We ran spin-polarised G0W0@HSE06 (with r2SCAN+U's spin-orbit coupling added) on triclinic Li7Nb2O9 (space group P-1) (start: HSE06) and found that its CBM spin splitting (G0W0+SOC, HSE06 starting point) is 2.55 eV and its E(lowest empty d) − E_CBM (G₀W₀/HSE06 + SOC) is 2.54 eV.
We ran DFT (r2SCAN) on CrRuP (space group P-62m) and found that its heat of formation is -0.58 eV atom⁻¹.
When La3Sn (space group P63/mmc) is calculated with DFT (r2SCAN), the cell volume per atom is 32.3 Å^3/atom. Experiment gives La3Sn (Pm-3m) a volume of 33.65 Å³/atom (diffraction).
When monoclinic CrReO4 (space group P2/c) is calculated with r2SCAN+U, the ρ_calc is 8.33 g/cm³.
When a (001)-oriented surface of monoclinic NdRuSi2 (space group P2_1/m) is calculated with DFT (r2SCAN), the workfunction is 4.42 eV.
We ran r2SCAN+rVV10 on monoclinic OsSbSe (space group P2_1) and found that its cell volume per atom is 20.0 Å^3/atom.
When CoGaNbS4 (space group Pm) is calculated with r2SCAN+rVV10, the heat of formation is -0.91 eV atom⁻¹.
When CoNiIr2 (space group I-4m2) is calculated with DFT (r2SCAN), the cell volume per atom is 12.5 Å^3/atom.